First-principles data

compound & symmetry & case & theory & remark & result & expt. \\
\hline
ScNi2B2C & I4/mmm & - & DFT-r2SCAN & - & volumetric mass density 5.43 g cm⁻³; energy above the lowest-energy combination of other phases -8 meV/atom; E_coh 6.09 eV per atom; D(EF) 0.54 per eV per atom & - \\
MgSn2F6 & C2/c & - & DFT-PBE & - & E_f -2.67 eV per atom & - \\
Li2CN2 & I4/mmm & - & DFT-r2SCAN & - & average volume per atom 11.7 Å^3/atom & volume = 11.78 Å³/atom (diffraction) \\
LaOs2O6 & P2_1/m & - & DFT-r2SCAN & - & E_f -1.87 eV per atom & - \\
SrNi2B2 & C2/c & - & DFT-r2SCAN & - & net magnetization 0.00 μB per atom & - \\
EuInGeH & P3m1 & - & DFT-r2SCAN & - & largest atomic magnetic moment 6.74 μB; magnetic polarization J 0.98 T; spin polarization ratio at the Fermi energy (absolute value) 85 %; ferromagnetic stabilization energy relative to the lowest competing magnetic order 5 meV per magnetic atom & - \\
Mg2Al2S5 & P-3m1 & - & DFT-HSE06 & - & computed smallest direct gap 3.22 eV & - \\
TlLuS2 & R-3m & - & HSE06+D3 & - & net magnetization 0.00 μB per atom & - \\
Cs2AgCuBr5 & P4/mmm & - & r2SCAN+rVV10 & - & net magnetization 0.00 μB per atom & - \\
Sr2MnWO6 & P2_1/c & - & DFT-PBEsol & - & net magnetization 0.00 μB per atom & - \\
scheelite-type KTcO4 & - & treated as non-magnetic & DFT-r2SCAN & - & average volume per atom 16.8 Å^3/atom & KTcO4 (I41/a): volume = 16.99 Å³/atom (diffraction) \\
NaMnF3 & Cmcm & - & DFT-HSE06 & - & net magnetization 0.00 μB per atom & - \\
Rb4Mn3F12 & Cmmm & - & r2SCAN+U & the magnetic order is undecided & net magnetization 0.00 μB per atom & - \\
Fr2GeH6 & Fm-3m & gap: HSE06, wavelength: 589, thickness: 500 & DFT-r2SCAN & - & computed Kane energy EP of the lowest direct interband transition 0.00 eV & - \\
BiSbTeSe2 & R3m & - & r2SCAN+D4 & - & net magnetization 0.00 μB per atom & - \\
PtInSn & F-43m & - & DFT-r2SCAN & - & net magnetization 0.00 μB per atom & - \\